DFT (LDA) predicts that KCoO<sub>2</sub> (Cmme) ((001)-plane biaxial strain: +3%) has a largest on-site spin moment of 2.232 μB, an elastic strain energy of 15.35 meV atom⁻¹ and a ⟨σ<sub>∥</sub>⟩ (tension positive) of 6.036 GPa.
DFT-PBEsol predicts that Mg<sub>2</sub>AsTe<sub>2</sub> (P6<sub>3</sub>/mmc) (P = 6 GPa) has a relative volume change of -10.09 %.
DFT (LDA) predicts that ZrNbC (P2/m) (same cell size and shape as TaNbC) has a density of states within about 0.2 eV of the Fermi energy of 0.694 states/eV per atom.
LAK gives FeTaO<sub>4</sub> (C2/m) a largest on-site spin moment of 4.185 μB. In experiments on FeTaO4 (P42/mnm), the ordered moment is 2.96 μB (for Fe, 77 K).
DFT-PBE predicts that WMoN<sub>2</sub> (P-3m1) has a mean atomic volume of 10 A^3/atom.
MACE-MPA-0 (machine-learned potential) gives In3Cl2I (P-6m2) a mean atomic volume of 37 A^3/atom.
PBE+U gives TiVO<sub>4</sub> (Cmmm) a largest on-site spin moment of 0.980 μB.
DFT-PBEsol gives CsMnP (P4/nmm) (antiferromagnetic order between adjacent (110) planes) a mean atomic volume of 31 A^3/atom. Experiment gives CsMnP (P4/nmm) a volume of 26.67 Å³/atom (diffraction).
DFT-PBEsol gives an atomically thin sheet of TiF<sub>3</sub> (remark: doubtful: two programs disagree under PBEsol) a workfunction of 4.7 eV.
DFT-PBEsol gives HfTa (R-3m) a ΔE<sub>f</sub> of 0.2 eV/atom.
SevenNet-l3i5 (machine-learned potential) gives Ni3Au (R-3m) a K<sub>0</sub> of 171 GPa.
DFT-PBE gives YOH (Fddd) a density of 4.120 g cm⁻³, an average nearest-neighbor distance ⟨d<sub>NN</sub>⟩ of 2.232 Å, a unit-cell edge length a of 7.278 Å, a length of lattice vector b of 8.738 Å, a unit-cell edge length c of 10.74 Å and an average distance from the Y site to its 6 nearest neighbors of 2.246 Å.
DFT-PBEsol predicts that an atomically thin sheet of SnBrI (remark: doubtful) has a VBM depth below vacuum of 6.2 eV.
PET-OMat-S (machine-learned potential) gives CoVSi<sub>2</sub> (Pmmm) (remark: without LO-TO splitting) a maximum zone-center phonon frequency (no LO-TO splitting) of 397 1/cm.
PET-OMat-S (machine-learned potential) predicts that FeNi<sub>3</sub>CuAl<sub>3</sub> (P4mm) has a stiffness matrix element C44 of 118.5 GPa and a Poisson's ratio (Hill) of 0.318.
DFT-PBE gives an atomically thin sheet of WNbS<sub>3</sub>Se (uniaxially strained in-plane by +1.5%, normal to a shortest lattice vector) a density of states within about 0.2 eV of the Fermi energy of 0.510 states/eV per atom, an elastic strain energy of 2.097 meV atom⁻¹ and a uniaxial stress (tension positive) of 1.597 N/m.